DFT results

With r2SCAN+DMFT at 600 K with a fixed double counting, paramagnetic, we obtain for YFe₄Ge₂ (Pnnm, no. 58) (double counting: fixed, kelvin: 600) an energy gap from paramagnetic DMFT of 0.0 eV.
Calculations on Ca₇Mn(O₂)₈ (P1, no. 1) with r2SCAN0 yield a calculated smallest direct gap of 6.13 eV, a theoretical density of 3.40 g/cc and a formation energy ΔEcp relative to the most competing phases of 139 meV/atom.
Calculations on the (110) face of PbAl₂O₄ (lead aluminate) (Ama2, no. 40) with r²SCAN yield a surface energy of 1.27 J/m².
With r²SCAN, we obtain for Ti₁₅VSi₁₆ (Cm, no. 8) a total magnetic moment per atom of 0.00 Bohr magnetons per atom.
With r²SCAN, we obtain for Cu2CdSiTeS3 (Cm) an E_f of -0.51 eV atom⁻¹.
With r²SCAN, we obtain for a La₂C₂F(100) slab (C2/c, no. 15) a workfunction of 2.12 eV.
Experimentally, PtSb (P63/mmc) has a formation enthalpy of -105 kJ/mol (298.15 K, direct synthesis calorimetry). With GGA-PBEsol, we obtain for NiAs-type PtSb (P6₃/mmc, no. 194) an E_f of -0.41 eV atom⁻¹.
In experiments on Th2S3 (Pnma), the formation enthalpy is -262 kcal/mol (298 K). Calculations on Th2S3 (Pnma) with r2SCAN+rVV10 yield an E_f of -2.25 eV atom⁻¹.